Computed values

Zr4PS5 in F222 | r2SCAN | formation energy: -1.7 eV per atom
Ru3Ir5 in I-4m2 | r2SCAN | formation energy: 0.0 eV per atom
Bi2ZnO6 in P4_2/mnm | r2SCAN | formation energy: -1.1 eV per atom
Ba24RhMo7O48 in P-1 | r2SCAN | formation energy: -2.7 eV per atom
KNaGa2O4 in I-4 | r2SCAN | formation energy: -2.0 eV per atom
Ba3CuZn3 in C2/m | r2SCAN+rVV10 | formation energy: -0.1 eV per atom
Au2Ge in Pbcn | r2SCAN | formation energy: 0.1 eV per atom
anosovite-type tantalum(V) nitride | r2SCAN | formation energy: -1.3 eV per atom [experiment: formation enthalpy = -849.8 kJ/mol (powder, high-temperature oxide melt drop solution calorimetry)]
LiMgPdSb in F-43m | r2SCAN+rVV10 | formation energy: -0.5 eV per atom
PrAsO3 in P2_1/c | r2SCAN+rVV10 | formation energy: -2.7 eV per atom
Gd2Mg3Cd in P6_3/mmc | r2SCAN | formation energy: -0.2 eV per atom
Fe12SiB5 in Immm | r2SCAN | formation energy: -0.1 eV per atom
Fe2Rh5Si in Pbam | r2SCAN | formation energy: -0.4 eV per atom
AgTaWO6 in Ima2 | r2SCAN+rVV10 | formation energy: -2.2 eV per atom
Li2GeTe3 in C2/m | r2SCAN+rVV10 | formation energy: -0.5 eV per atom
Cs2SrTa2O7 in I4/mmm | r2SCAN | formation energy: -3.0 eV per atom
Ba(NO3)Cl in Pnma | r2SCAN+rVV10 | formation energy: -1.7 eV per atom
Tl3TaTe4 in I-43m | r2SCAN+rVV10 | formation energy: -0.4 eV per atom
WGe2 (tungsten digermanide) in I4/mmm | r2SCAN | formation energy: 0.1 eV per atom
CoNb4S8 in P6_3/mmc | r2SCAN | formation energy: -1.2 eV per atom
Ba2Sc2O5 in Pbam | HSE06 | formation energy: -3.3 eV per atom
TiNi in Cmmm, no spin | r2SCAN | formation energy: -0.4 eV per atom [experiment: TiNi (CsCl type, Pm-3m): formation enthalpy = -15.9 kcal/mol (298 K)]
chalcopyrite BeSnP2 | HSE06+D3 | formation energy: -0.3 eV per atom
stage-2 lithiated graphite (LiC12) | r2SCAN+D4 | formation energy: 0.0 eV per atom